CsInW2O8 (P-3m1) by HSE06 hybrid DFT => formation energy from the elements -2.1 eV atom⁻¹
NbAgCo4 (F-43m) by HSE06 hybrid DFT => calculated bandgap 0.0 eV
YBiO4 (P2/c) by SCAN+rVV10 (remark: doubtful: it includes the strain energy of another functional's geometry) => formation energy from the elements -2.3 eV atom⁻¹
RbGdIn2I6 (R3) by MACE-MPA-0 (machine-learned potential) => polycrystalline shear modulus in the Voigt-Reuss-Hill approximation 1.90 GPa, Young's modulus E in the Hill approximation 5.29 GPa, elastic constant C11 11.90 GPa, elastic constant C12 9.60 GPa, elastic constant C13 6.27 GPa, elastic constant C33 9.10 GPa
bcc tantalum, -1.5% biaxial strain in the (111) plane, other dimensions held by HSE06 hybrid DFT => D(E) averaged from about 0.2 eV below to about 0.2 eV above EF 1.048 states/eV per atom, ⟨vF⟩ 7.280 10⁵ m/s, strain energy per atom 11.60 meV/atom, mean in-plane normal stress in the tension-positive convention -7.288 GPa
BeZn3Te4 (P-43m), +3% biaxial strain in the (001) plane, other dimensions held by DFT (PBEsol) => lowest q = 0 optical phonon frequency ν_opt (minus sign if imaginary) 57.58 1/cm, ε∞ (isotropic average) 8.719, orientationally averaged refractive index in the long-wavelength limit 2.953
TaV2MoO6 (R3), at 5 GPa by HSE06 hybrid DFT (remark: doubtful) => calculated bandgap 1.9 eV
MgZnTe2 (P-4m2) by HSE06 hybrid DFT => calculated bandgap 2.5 eV
SiC (Imm2), -0.8% biaxial strain in the (100) plane by HSE06 hybrid DFT => calculated min. direct gap 2.642 eV; vs lab value: unstrained SiC (cubic, F-43m): smallest direct gap = 6.0 eV (300 K)
CaScLi2Ga2 (P-3m1), on the lattice of CaScCu2Ga2 by HISS => D(E) averaged from about 0.2 eV below to about 0.2 eV above EF 0.400 states/eV per atom
antifluorite magnesium germanide by DFT-LDA => volume 21 Å³ per atom
TiZnAl (P-6m2) by r2SCAN meta-GGA => formation energy from the elements -0.4 eV atom⁻¹
SiBr2Cl (C2/m), at 2 GPa by HSE06+D3 => calculated min. direct gap 5.527 eV
Ta2AuAl (I4/mmm) by HSE06 hybrid DFT (remark: without LO-TO splitting) => top zone-centre optical mode 312 1/cm
rubidium chloride (R3m) by PET-OMAD-S (machine-learned potential) => bulk modulus B 16 GPa; vs lab value: RbCl (NaCl structure, Fm-3m): bulk modulus = 15.6 GPa (298 K, adiabatic)
Mg2Cd3SSe4 (R3m), +1.5% biaxial strain in the (0001) plane by r2SCAN meta-GGA => strain energy per atom 3.377 meV/atom, mean in-plane normal stress in the tension-positive convention 1.316 GPa
CaBe2P2 (P-3m1), on the lattice of SrBe2P2 by HSEsol => calculated bandgap 1.4 eV
AlCoF6 (R-3) by DFT (PBEsol) => volume 12 Å³ per atom
Y2SiMoO8 (I-4), -1.2% biaxial strain in the (001) plane by SevenNet-0+D3(BJ) (machine-learned potential) => strain energy per atom 3.058 meV/atom, mean in-plane normal stress in the tension-positive convention -3.519 GPa
Hf3Ti6CN2 (C2/m) by SCAN+rVV10 => volume 15 Å³ per atom
Cs2PdH2 (I4/mmm) by HSE06 hybrid DFT => calculated bandgap 2.0 eV
C11b molybdenum digermanide by rev-vdW-DF2 => volume 15 Å³ per atom; vs lab value: MoGe2 (Pnma): volume = 15.65 Å³/atom (diffraction)
RbK2NaCl4 (P2/m) by HSE06 hybrid DFT => average electron effective mass 0.44 mₑ
Al3BN4 (P-43m), at 1.5 GPa by PET-OMAD-S (machine-learned potential) => volume 9 Å³ per atom